DFT results

r2SCAN predicts that VWCN [P3m1, #156] has a calculated energy gap of 0.00 eV. As measured, unstrained Li3Sb (β, Fm-3m) has a band gap of 1.25 eV. PBE0@PBE predicts that Li3Sb [Fm-3m] (-0.8% uniaxial strain along [110]) has a calculated energy gap of 1.80 eV. Measurements on MgTe (phase not stated) find a band gap of 3.6 eV. r2SCAN+rVV10 gives MgTe [Cmc2$_1$, #36] a calculated energy gap of 3.13 eV. HSE06@PBE gives LiYSe$_2$ [R$\bar{3}$m, #166] a calculated energy gap of 2.35 eV. In the lab, unstrained CdBr2 (R-3m) shows a band gap of 4.5 eV. HSE06@PBE gives CdCl2-type CdBr$_2$ ((0001)-plane biaxial strain: +2.4%, cell clamped out of plane) a calculated energy gap of 3.65 eV. PBEsol gives diamond-cubic Ge [Fd-3m] (-1.5% biaxial strain in the (001) plane) a calculated energy gap of 0.00 eV. As measured, unstrained BP (F-43m) has a band gap of 2.0 eV (300 K). HSE06@PBE predicts that c-BP ((110) in-plane biaxial strain of +0.75%) has a calculated energy gap of 1.91 eV. HSE06 predicts that TiSiC$_2$ [P$\bar{4}$m2, #115] ((110) in-plane biaxial strain of -3%) (remark: doubtful: the step to a band edge, which was taken from another method's bands, may not hold here) has a calculated energy gap of 0.90 eV.